Computed values

formula & space group & method & volume per atom [Å³/atom] & experiment \\
\hline
tetragonal Pt$_{3}$Fe$_{3}$V$_{2}$ & P4/mmm & r2SCAN & 13.5 & - \\
tetragonal BiZrMg & P4/nmm & r2SCAN & 23.9 & - \\
tetragonal CuMgAs & P4/nmm & r2SCAN & 16.4 & volume = 16.31 Å³/atom (diffraction) \\
tetragonal Sc$_{2}$Sr$_{3}$O$_{6}$ & I4/mmm & r2SCAN & 15.0 & - \\
MgTa3Os4 & I4/mmm & r2SCAN & 15.6 & - \\
orthorhombic SnZn$_{5}$La$_{2}$ & Amm2 & r2SCAN+rVV10 & 21.0 & SnZn5La2 (Cmcm): volume = 21.76 Å³/atom (200 K, diffraction) \\
LiLa4AlO8 & Cmmm & r2SCAN & 12.9 & - \\
triclinic W$_{8}$MnBa$_{7}$O$_{32}$ & P1 & B3LYP & 17.2 & - \\